Calculated properties

crystal	symmetry	system	theory	remark	result	expt.
Sn₂Pb₃S₃Te₂	R3m	-	PET-OMAD-S (machine-learned potential)	-	lowest optical phonon at the zone centre (negative if imaginary) 32.27 cm⁻¹	-
Mg2Pt9Ir	P4/mmm	-	optB86b-vdW	-	theoretical band gap 0.00 eV	-
C₂₈H₂₄N₂O₄S₄	P1̄	-	r²SCAN+rVV10	doubtful	mean electron mass 2.14 m_e	-
strontium orthoplumbate	P2₁/c	on the lattice of Sr2GeO4	HSE06	-	theoretical band gap 3.48 eV	Sr2PbO4 (Pbam): optical gap 1.75 eV (roughly, at room temperature, by diffuse reflectance, on a powder)